Formula, Symmetry, Functional, Remark, Result, measured
t-tellurium, -, PET-OMat-S (machine-learned potential), -, single-crystal elastic constant C44 23.64 GPa; Poisson's ratio (Voigt–Reuss–Hill average) 0.301; longitudinal wave velocity of the polycrystalline aggregate 2.570 km s⁻¹; shear sound speed (polycrystalline) 1.371 km s⁻¹; Debye temperature from elastic wave velocities 139.2 K, "C44 31.4 GPa (trigonal, single crystal), Poisson's ratio 0.33 (hexagonal), longitudinal speed of sound 2610 m/s, transverse speed of sound 1.41 km/s (polycrystal, 98% dense, ultrasonic pulse-echo), Debye temperature 153 K (trigonal)"
AlTi3HfN3, No. 187, PET-OMat-S (machine-learned potential), -, single-crystal elastic constant C44 138.1 GPa; Poisson's ratio (Voigt–Reuss–Hill average) 0.218; longitudinal wave velocity of the polycrystalline aggregate 7.276 km s⁻¹; shear sound speed (polycrystalline) 4.368 km s⁻¹; Debye temperature from elastic wave velocities 626.9 K, -
Ga3AlN2P2, P3m1, PET-OMat-S (machine-learned potential), -, single-crystal elastic constant C44 48.60 GPa; Poisson's ratio (Voigt–Reuss–Hill average) 0.264; empirical Vickers hardness estimate 8.897 GPa; longitudinal wave velocity of the polycrystalline aggregate 6.542 km s⁻¹; shear sound speed (polycrystalline) 3.705 km s⁻¹; Debye temperature from elastic wave velocities 489.1 K, -
Gd2O3 (gadolinia), No. 115, GGA-PBEsol, -, single-crystal elastic constant C44 28.11 GPa; largest local spin magnetic moment μ_spin 6.767 μB; Poisson's ratio (Voigt–Reuss–Hill average) 0.320; longitudinal wave velocity of the polycrystalline aggregate 4.786 km s⁻¹; shear sound speed (polycrystalline) 2.464 km s⁻¹; Debye temperature from elastic wave velocities 326.5 K, "Gd2O3 (C2/m): Debye temperature 362 K (polycrystal, from elastic constants, sonic resonance); Gd2O3 (cubic, Ia-3): Poisson's ratio 0.276 (293 K)"
InGaSb2, P3m1, PET-OMat-S (machine-learned potential), -, single-crystal elastic constant C44 17.78 GPa; Poisson's ratio (Voigt–Reuss–Hill average) 0.273; empirical Vickers hardness estimate 3.164 GPa; longitudinal wave velocity of the polycrystalline aggregate 3.550 km s⁻¹; shear sound speed (polycrystalline) 1.983 km s⁻¹; Debye temperature from elastic wave velocities 204.2 K, -
GeHgSTe, No. 123, PET-MAD-S 1.6 (machine-learned potential), -, single-crystal elastic constant C44 20.95 GPa, -
MnCrS2, No. 123, SevenNet-l3i5 (machine-learned potential), -, single-crystal elastic constant C44 26.08 GPa; Poisson's ratio (Voigt–Reuss–Hill average) 0.300; longitudinal wave velocity of the polycrystalline aggregate 5.269 km s⁻¹; shear sound speed (polycrystalline) 2.817 km s⁻¹; Debye temperature from elastic wave velocities 370.6 K, -
Ga2InSb3, No. 119, GGA-PBEsol, doubtful, single-crystal elastic constant C44 32.23 GPa; Poisson's ratio (Voigt–Reuss–Hill average) 0.283; empirical Vickers hardness estimate 3.706 GPa; longitudinal wave velocity of the polycrystalline aggregate 3.800 km s⁻¹; shear sound speed (polycrystalline) 2.091 km s⁻¹; Debye temperature from elastic wave velocities 222.0 K, -
GaN (gallium(III) nitride), -, GFN1-xTB (tight binding), -, single-crystal elastic constant C44 42.49 GPa; Poisson's ratio (Voigt–Reuss–Hill average) 0.270; empirical Vickers hardness estimate 7.989 GPa; longitudinal wave velocity of the polycrystalline aggregate 5.598 km s⁻¹; shear sound speed (polycrystalline) 3.140 km s⁻¹; Debye temperature from elastic wave velocities 443.0 K, "C44 105 GPa (wurtzite, single crystal, bulk), Poisson's ratio 0.18 (single crystal, 298 K), nanoindentation hardness 15.5 GPa (wurtzite, 300 K), longitudinal speed of sound 8 km/s (wurtzite), transverse speed of sound 4.444 km/s (single crystal, average of measured single-crystal elastic constants), Debye temperature 600 K (wurtzite)"
ZrZn3, Pm-3m, GGA-PBE, -, single-crystal elastic constant C44 68.24 GPa; Poisson's ratio (Voigt–Reuss–Hill average) 0.295; longitudinal wave velocity of the polycrystalline aggregate 4.659 km s⁻¹; shear sound speed (polycrystalline) 2.512 km s⁻¹; Debye temperature from elastic wave velocities 325.2 K, -
defect chalcopyrite ZnGa2Se4, I-4, PET-OMAD-S (machine-learned potential), -, single-crystal elastic constant C44 37.30 GPa; Poisson's ratio (Voigt–Reuss–Hill average) 0.230; longitudinal wave velocity of the polycrystalline aggregate 3.819 km s⁻¹; shear sound speed (polycrystalline) 2.263 km s⁻¹; Debye temperature from elastic wave velocities 260.5 K, -
MoTaN2, No. 123, PET-OMat-S (machine-learned potential), -, single-crystal elastic constant C44 40.87 GPa; Poisson's ratio (Voigt–Reuss–Hill average) 0.382, -